Simulation summary

formula & symmetry & case & theory & volume [Å³/atom] & experimental value \\
\hline
orthorhombic Zn$_3$STe$_2$ & C222 & C222 ordered phase & PBEsol & 22 & - \\
BaSnO3 & R-3m & - & PBEsol & 15 & BaSnO3 (Pm-3m): volume = 13.87 Å³/atom (diffraction) \\
tetragonal LaCuAuSn$_2$ & I$\bar{4}$m2 & - & vdW-DF-cx & 23 & - \\
rhombohedral CIN & R3m & external pressure of 4 GPa & r2SCAN+D3(BJ) & 20 & - \\
MnCo2Fe9 & P4/mmm & - & PET-OMat-S (machine-learned potential) & 11 & - \\
BiSb3P4S4 & P1 & - & rVV10 & 27 & - \\
trigonal CoCu$_3$Al$_6$ & P3m1 & under uniaxial strain of -0.5% in the [1$\bar{1}$00] direction & MACE-MPA-0 (machine-learned potential) & 14 & - \\
rock-salt ZnO & Fm$\bar{3}$m & under uniaxial strain of +0.75% in the [001] direction & r2SCAN & 10 & unstrained ZnO (P63mc): volume = 11.90 Å³/atom (293 K, diffraction) \\
tetragonal MgCoFe$_2$B & P4/mmm & - & PET-OMat-S (machine-learned potential) & 12 & - \\
orthorhombic HfRh$_5$ & Cmmm & - & r2SCAN & 15 & - \\
triclinic C$_4$H$_5$N$_3$O$_2$ & P1 & - & HSE06+D3 & 10 & volume = 9.69 Å³/atom (105 K, diffraction) \\
orthorhombic Fe$_5$Pt$_4$Ni & Pmmm & - & PBEsol & 13 & - \\
orthorhombic Nb$_3$VO$_8$ & Pmmm & - & r2SCAN & 12 & - \\
Ca2MgRh2 & Immm & - & r2SCAN & 21 & - \\
TaW3Se8 & P-6m2 & - & GFN1-xTB (tight binding) & 19 & - \\
BaCaMg4Bi4 & Cmme & - & PBEsol & 30 & - \\
antiperovskite Sr$_3$GeO & Pnma & external pressure of 6 GPa & r2SCAN & 23 & Sr3GeO (Pnma) at ambient pressure: volume = 25.73 Å³/atom (diffraction) \\
C4F6 & R-3m & at 4.5 GPa & rVV10 & 11 & - \\
tetragonal Co$_2$ZrSi$_2$ & I4/mmm & under uniaxial strain of -2% in the [100] direction & PET-OMat-S (machine-learned potential) & 13 & - \\
rhombohedral Au$_2$Pb$_5$ & R$\bar{3}$m & external pressure of 1 GPa & PET-OMAD-S (machine-learned potential) & 28 & - \\
tetragonal MgAg$_2$GeTe$_4$ & I$\bar{4}$2m & - & PBEsol & 31 & - \\
monoclinic La$_4$TiAsTe$_2$ & P2/m & - & MACE-MPA-0 (machine-learned potential) & 33 & - \\
ZnGaAsS & R3m & -1.6% biaxial strain in the (0001) plane & HSE06 & 21 & - \\
monoclinic Ag$_3$Al$_5$ & Cm & under biaxial strain of +1% in the (001) plane & HSE06 & 17 & - \\